compound, space group, experiment, functional, result
Li4PtIrO6, C2, -, DFT (r2SCAN), occupation n_5d per Pt atom 7.7; normalized first moment of the occupied Pt 5d projected density of states about the VBM -4.31 eV; occupation n_5d per Ir atom 6.7; normalized first moment of the occupied Ir 5d projected density of states about the VBM -3.33 eV; occupation n_2p per O atom 5.0; normalized first moment of the occupied O 2p projected density of states about the VBM -4.16 eV
Ta3WMn8, P1, -, DFT (r2SCAN), average Bader volume per Ta atom 15.7 Å3; average Bader volume per W atom 18.7 Å3; average Bader volume per Mn atom 12.6 Å3
hexagonal Mo₅Si₃, -, Mo5Si3 (I4/mcm): volume 14.17 Å³/atom (diffraction), DFT (r2SCAN), cell volume per atom 14.4 A^3/atom
C₁₀H₁₀Br₄MnN₂, "C2/c, No. 15", -, r2SCAN+rVV10, conduction-band effective mass 14.00 m_0
RuIrO4, Cmmm, -, DFT (r2SCAN), unscreened plasma energy of the conduction electrons 2.48 eV; unscreened plasma energy (minimum over polarisation directions) 1.99 eV; lowest-energy plasmon 8.67 eV; −ε1/ε2 at 633 nm 0.28; fraction of incident sunlight absorbed by an opaque specimen 56 %; T_lum (film thickness 10 nm) 71 %
Ga₃Ho, "P6₃/mmc, No. 194", -, DFT (r2SCAN), width of the energy range where the principal components of Re ε differ in sign 0.00 eV; average interband ε₂ between 800 and 2500 nm 69
Ga₂PtZr, "Cmcm, No. 63", -, DFT (r2SCAN), average interband ε₂ between 800 and 2500 nm 22
AlIr₂MgLa₂, "Ibam, No. 72", -, DFT (r2SCAN), unscreened plasma energy of the conduction electrons 3.52 eV; unscreened plasma energy (minimum over polarisation directions) 2.05 eV; lowest-energy plasmon 13.50 eV; −ε1/ε2 at 633 nm 0.19; fraction of incident sunlight absorbed by an opaque specimen 41 %; T_lum (film thickness 10 nm) 28 %